Calculated properties

According to HSE, a 2D slab of InS has a calculated E_g of 2.6 eV.
At the GGA-PBEsol level, ordered Ta0.5Nb0.5C in R-3m shows an average volume per atom of 11 Å3/atom.
At the GGA-PBEsol level, In3P2As in I-4m2 shows a Debye temperature derived from elastic moduli of 273.5 K.
At the r²SCAN level, Bi2Mg2Ca in P-3m1 shows a compression modulus of 39 GPa. As measured, it has a bulk modulus of 37 GPa (synchrotron XRD in a diamond anvil cell).
According to rev-vdW-DF2, Bi2AgCoY2 in R3m (+1% biaxial strain in the (0001) plane) (remark: doubtful: the gap is so narrow that the bands may be crossed or inverted) has a calculated E_g of 0.1 eV.
At the GGA-PBE level, TlNaGeF6 in F-43m shows a calculated E_g^dir of 5.127 eV.
At the GGA-PBEsol level, a 2D slab of TaHf2S2Se4 (+1.5% biaxial strain in its plane) shows a work function Φ of 5.1 eV.
At the GGA-PBE level, Ti2CrN3 in P-3m1 shows a net spin moment of 0.4 μ_B/atom.
At the r2SCAN+rVV10 level, CdB2HfO6 in R-3 (remark: doubtful: it includes the strain energy of another functional's geometry) shows an E_f of -2.8 eV atom⁻¹.
At the GGA-PBE level, MnCoNi2 in Pmmm (-2.4% biaxial strain in the (001) plane, other dimensions held) (remark: not the ground state) shows a net spin moment of 1.5 μ_B/atom.
According to bond-order (force field), ZB GaAs (+1.2% biaxial strain in the (110) plane) has an E_strain of 2.987 meV/atom and a mean biaxial stress (tension positive) of 1.737 GPa.
At the r²SCAN level, Ga2Al2AsSb3 in R3m (-2.25% uniaxial strain along [0001]) shows an average volume per atom of 27 Å3/atom.
At the revPBE level, Hf2TaNbC4 in P2/m shows a N(E) within ~0.4 eV of E_F of 0.286 states/eV per atom.
At the GGA-PBEsol level, HfWO4 in P-42_1m (remark: doubtful: it includes the strain energy of another functional's geometry) shows an E_f of -2.7 eV atom⁻¹.
At the PET-OMat-S (machine-learned potential) level, Au2NbZr in Amm2 shows an E_f of -0.3 eV atom⁻¹.
At the GGA-PBEsol level, VNb3C2N2 in Cm (-1% uniaxial strain along [001]) shows a unit cell dimension a of 7.563 Å, a lattice constant b of 2.947 Å, a c of 7.506 Å, a density ρ of 7.613 g/cm³, a mean nearest-neighbor separation of 2.138 Å and a minimum first-shell distance around C of 2.106 Å.
At the r²SCAN level, TaSiC2 in P3m1 shows an average volume per atom of 12 Å3/atom.
At the PET-OMat-S (machine-learned potential) level, PtCo2Fe3 in P4/mmm shows a compression modulus of 189 GPa.
At the PET-OMat-S (machine-learned potential) level, ordered Cd0.75Zn0.25S0.5Se0.5 in Cmm2 shows an E_f of -0.7 eV atom⁻¹.
According to LDA, rock-salt KF (+2.4% biaxial strain in the (001) plane) (remark: without LO-TO splitting) has an ω_max(Γ) of 232 cm^-1. In experiments on unstrained KF (Fm-3m), the highest zone-centre phonon is 185.8 cm⁻¹.
At the GGA-PBE level, AlY3O6 in Cm (at 4 GPa) shows an average volume per atom of 14 Å3/atom.
According to HSE06@PBE, Mg2PBr in P3m1 has a calculated E_g^dir of 2.618 eV.
According to HSE06@PBE, ordered SnGe1.5Si0.5N4 in C2/m (+1.6% uniaxial strain along [100], other dimensions held) has a calculated E_g^dir of 2.046 eV.
According to PET-OMAD-S (machine-learned potential), B1 NaH (-1.5% biaxial strain in the (001) plane) has an E_strain of 1.019 meV/atom and a mean biaxial stress (tension positive) of -0.798 GPa.
At the optB88-vdW level, WMoSe4 in P-3m1 shows a calculated E_g of 0.8 eV. Experimentally, Mo0.5W0.5Se2 (monolayer, P63/mmc) has an optical gap of 1.57 eV (monolayer, 300 K, photoluminescence).
At the rev-vdW-DF2 level, ordered CaSiS1.5Te1.5 in C2/m shows an average volume per atom of 25 Å3/atom.
According to HSE, GaSc2N3 in Immm has a calculated E_g of 2.0 eV.
At the LDA level, Zr5C3Si2 in R-3m (at 12 GPa) shows an average volume per atom of 14 Å3/atom.
According to PBE+D3(BJ), Ge3S2Se4 in P3m1 has an average volume per atom of 21 Å3/atom.
According to GGA-PBE, W2TeO9 in Imma (Imma order with 44% unlike pairs) has a density ρ of 5.840 g/cm³, a mean nearest-neighbor separation of 1.906 Å, a unit cell dimension a of 7.392 Å, a lattice constant b of 7.653 Å and a c of 12.85 Å.
According to GGA-PBEsol, a 2D slab of GeSb2Se2Te2 (+1.5% uniaxial strain along a shortest lattice vector) has an E_strain of 1.084 meV/atom and a σ_2D (uniaxial, tensile positive) of 1.261 N/m.
At the r2SCAN+rVV10 level, Nb2CS in Pmc2_1 (at 4.5 GPa) shows a N(E) within ~0.2 eV of E_F of 0.211 states/eV per atom.